Calculated properties

HSE06@PBE run on 2H-WTe2 in P63/mmc, sheet, 2 layers finished: computed direct band gap = 1.449 eV
HSE06@PBE run on B2O3 in R-3c, sheet, 4 layers finished: computed direct band gap = 7.141 eV
DFT (PBEsol) run on TiNiSi in F-43m finished: computed direct band gap = 1.255 eV
HSE06 hybrid DFT run on BiSbTe3 in C2/m, 2D sheet, N = 2 layers finished: computed direct band gap = 0.731 eV
DFT-LDA run on In2AlAs2Sb in Imm2, (100) surface, 4.4 Å film finished: computed direct band gap = 1.318 eV
DFT (PBEsol) run on monoclinic hafnia(010) in P21/c, slab thickness = 10.3 Å (remark: doubtful: the cell's symmetry or starting geometry may have kept it from a lower structure) finished: computed direct band gap = 1.928 eV; vs experimental value: bulk HfO2 (monoclinic, P21/c): smallest direct gap = 5.61 eV (powder, 300 K, diffuse reflectance)
r2SCAN+rVV10 run on Sc2AlN3(001) in I4/mmm, slab thickness = 19.6 Å finished: computed direct band gap = 0.507 eV
PBE+D2 run on MoSeTe in P-3m1, 2D sheet, N = 4 layers finished: computed direct band gap = 1.243 eV